As measured, ScPd2Sn (cubic L21 Heusler, Fm-3m) has a Debye temperature of 277 K (ceramic, calorimetric, relaxation calorimetry). According to DFT-PBEsol, ScPd2Sn (space group P6_3/mmc) has a stiffness matrix element C33 of 191.3 GPa, a stiffness matrix element C44 of 29.53 GPa, a polycrystalline Poisson's ratio ν (Hill average) of 0.352, a longitudinal acoustic velocity (polycrystalline average) of 4.728 km s⁻¹, a transverse sound velocity v_t of the polycrystalline aggregate of 2.261 km s⁻¹ and a θ_D from the mean sound velocity of 288.0 K.
At the DFT-r2SCAN level, MgLaAgSi2(100) (space group I-4m2) (film thickness 4.2 Å) shows a surface energy per unit area of 1.16 J/m2.
According to HISS, elpasolite Cs2NaUCl6 has a magnetic moment of 0.30 Bohr magnetons per atom.
At the DFT-HSE06 level, CaLa2HfO6(010) (space group P2_1/c) (film thickness 6.0 Å) shows a theoretical energy band gap of 4.27 eV.